Computed values

| crystal | symmetry | system | functional | remark | result | observed |
|---|---|---|---|---|---|---|
| B4PAsSb2 | Amm2 | +1.5% biaxial strain in the (010) plane, other dimensions held | HSE06 hybrid DFT | - | computed band gap 1.28 eV | - |
| TlSnSe3 | #162 | - | r²SCAN+rVV10 | - | computed band gap 0.00 eV | - |
| RhCu2Al | #216 | - | LDA+SOC | - | computed band gap 0.00 eV | - |
| MgRh5 | #155 | +1.2% biaxial strain parallel to (0001) | r2SCAN meta-GGA | - | ε_zz (z normal to the (0001) plane) -0.904 % | - |
| ZnHfS3 | #167 | - | DFT-LDA | - | heat of formation -1.34 eV atom⁻¹ | - |
| ZnGeS2 | #156 | - | DFT-LDA | - | heat of formation -0.57 eV atom⁻¹ | - |
| LaSO3Cl | #11 | - | DD-r²SCANH | - | computed band gap 8.14 eV | - |
| Ca2PbSb2 | Immm | - | HISS | - | bulk modulus K 44 GPa | - |
| MgZrN2 | R-3m | -3% biaxial strain in the (0001) plane, other dimensions held | r²SCAN+rVV10 | - | computed band gap 1.13 eV | - |
| HHgCl3 | #2 | - | r²SCAN+D4 | - | static relative permittivity 5.6 | - |
| CrRu2Ga | #225 | - | DFT-LDA | - | V/N 12.7 Å^3/atom | - |
| zircon-type YVO4 | - | - | GW (G0W0 from r²SCAN) | - | computed band gap 5.11 eV | band gap 3.8 eV (zircon, single crystal, optical absorption and reflectance) |
| K2CdSnS4 | I-42m | +1% biaxial strain in the (110) plane | GGA-PBEsol | - | static relative permittivity 9.4 | - |
| RbMg4P3 | #123 | - | TASK | doubtful | hole effective mass (harmonic mean over directions) 0.933 m₀ | - |
| ScNbMoGa | #99 | -0.5% biaxial strain parallel to (110) | HSE06 hybrid DFT | - | near-Fermi-level density of states (DOS, window half-width ≈ 0.2 eV) 0.514 states/eV per atom; mean carrier speed at the Fermi energy 4.154 10⁵ m/s; strain energy 0.383 meV atom⁻¹; half-trace of the in-plane stress tensor (compression negative) -0.773 GPa | - |
| ScAgCd2 | #225 | +0.8% biaxial strain parallel to (111) | GGA-PBEsol | - | near-Fermi-level density of states (DOS, window half-width ≈ 0.2 eV) 0.440 states/eV per atom; mean carrier speed at the Fermi energy 5.679 10⁵ m/s; strain energy 1.400 meV atom⁻¹; half-trace of the in-plane stress tensor (compression negative) 1.460 GPa | - |